DFT results

Q: What does rev-vdW-DF2 give for C₁₈H₁₂P₄ in P-1, No. 2 (external pressure of 2 GPa)?
A: The electron effective mass is 0.68 m₀.

Q: What does HSE give for Cs₂AgSnBr₅Cl in I4mm, No. 107 (remark: without LO-TO splitting)?
A: The maximum zone-center phonon frequency (no LO-TO splitting) is 190 cm-1.

Q: What does MACE-MPA-0 (machine-learned potential) give for LaNiGaSi in Cmcm, No. 63?
A: The wavenumber of the lowest-lying optical phonon at the Brillouin zone centre (negative if imaginary) is 70.58 cm-1.

Task: estimate the G0W0+BSE result for Ca₂ScNbO₆ in Fm-3m, No. 225.
Answer: binding energy of the first direct exciton 0.636 eV and index of refraction n at a wavelength of 589 nm accounting for electron-hole attraction 2.156

Q: What does GGA-PBEsol give for CoTi₂Se₄ in C2/m, No. 12?
A: The net magnetic moment μ is 0.07 Bohr magnetons per atom.

Task: estimate the r²SCAN result for NbMo in Pm-3m.
Answer: E_f -0.14 eV per atom

In experiments on GeBr4 (P21/c) at ambient pressure, the volume is 34.68 Å³/atom (93 K, diffraction).
Q: What does r²SCAN+D3(BJ)-ATM give for GeBr₄ in I-42m, No. 121 (external pressure of 1.5 GPa)?
A: The average volume per atom is 30.4 Å³/atom.

Task: estimate the r²SCAN result for CaYPd₄Si₂P₂ in P4mm, No. 99.
Answer: reflectance (589 nm) 42.59 %, real part of the complex refractive index at 589 nm 2.439, real part of the complex refractive index at 193 nm 1.875 and absorption index k at 193 nm 1.636

In experiments on BaMg2Si2O7 (C2/c), the volume is 13.19 Å³/atom (diffraction).
Task: estimate the r²SCAN+D3(BJ)-ATM+SOC result for BaMg₂Si₂O₇ in C2/c, No. 15.
Answer: average volume per atom 13.0 Å³/atom

Experiment gives NbS2 (phase not stated) a formation enthalpy of -356 kJ/mol (298.15 K).
Task: estimate the PET-OMAD-S (machine-learned potential) result for 3R-NbS₂ (remark: doubtful: it includes the strain energy of another functional's geometry).
Answer: E_f -1.12 eV per atom

Task: estimate the HSE result for Ca4Ir2Co2AlGa in C2.
Answer: electronic DOS in a window of about ±0.2 eV centered on the Fermi energy 0.336 states/eV per atom, degree of spin polarisation around EF 13.57 % and max. atomic spin moment ms 1.867 Bohr magnetons

Q: What does HSE give for Ta₂MoSe₄Te₂ in P3m1, No. 156 ((0001) biaxial strain, ε∥ = +4.5%, ε⊥ = 0)?
A: The computed band gap Eg is 0.00 eV.